Simulation summary

PBEsol predicts that the neutral Ba vacancy (V_Ba) in hexagonal AlBBaF2O3 in P-62c (supercell of 48 atoms) has a calculated width of the largest electronic gap close to E_F of 6.306 eV and a calculated occupied-unoccupied gap of 0.000 eV. Measurements on undoped AlBBaF2O3 (P-62c) find an optical gap of 7.52 eV (UV absorption edge).
r2SCAN predicts that Hg substituting for Al in In2AlN3 in P3m1 (1 in 4) has a lattice parameter a of 3.447 Å, a length of lattice vector c of 8.376 Å, a mean dopant–neighbour distance over the 4 closest atoms of 2.309 Å and a volumetric strain based on volume per atom of 3.801 %.
PBEsol predicts that Cd6Zn3HgSe2Te8 in C2 has a calculated E_gap of 0.6 eV.
PET-OMat-S (machine-learned potential) gives the (11-20) surface of MgZrO3 in R3c (10.7 Å film) a surface energy σ of 1.4 J/m^2.
HSEsol gives marcasite-type P2Ru a calculated width of the largest electronic gap close to E_F of 1.089 eV and a calculated occupied-unoccupied gap of 1.089 eV. Experiment gives it a band gap of 1.0 eV (powder, 300 K, handbook value).
PBE predicts that the (11-20) surface of CdZnSe2 in P3m1 (10.5 Å film) has a CBM depth below vacuum of 4.2 eV.
HSE03 predicts that a free-standing 2D crystal of rhombohedral Se3Y2 in R-3m (3-layer-thick film) has an ionization potential of 6.9 eV.
r2SCAN predicts that TaMo2 in Fmmm has a volume per atom of 16 Å³/atom.
PBEsol gives the (100) face of orthorhombic CoFe in Cmmm (4.2 Å slab) a mean NN distance of 2.371 Å, a slab thickness between the outermost nuclei of 2.695 Å and a shortest interatomic distance d_min of 2.360 Å.
rev-vdW-DF2 predicts that a sheet of 2H-VTe2 in P63/mmc (1 layer) has an ionization potential of 5.2 eV.
PET-OMat-S (machine-learned potential) predicts that tetragonal Al2CuMn in P4/mmm has a formation energy of -0.3 eV atom⁻¹.
PBEsol predicts that YInN2 in P4/mmm (remark: doubtful) has a near-Fermi-level density of states (DOS, window half-width ≈ 0.2 eV) of 0.026 states/eV per atom.
PBEsol predicts that a neutral Se-on-Mg antisite defect (Se_Mg) in orthorhombic MgS2Se2Zn3 in Amm2 (supercell of 32 atoms) has a calculated width of the largest electronic gap close to E_F of 0.927 eV and a calculated occupied-unoccupied gap of 0.927 eV.
PET-OMat-S+D3(BJ) (machine-learned potential) predicts that cubic AsIn4Sb3 in P-43m has a formation energy of -0.1 eV atom⁻¹.
PBEsol predicts that the (111) face of L12 Mg3Sn (12.8 Å slab) has a work function φ of 3.7 eV.
HSE06@PBE gives Sb incorporated on the S sublattice (Sb_S) in orthorhombic S2Si (site fraction 1/24) a calculated occupied-unoccupied gap of 1.500 eV, a total spin magnetic moment of the cell of 1 μB and a maximum site-projected spin moment of 0.287 μB.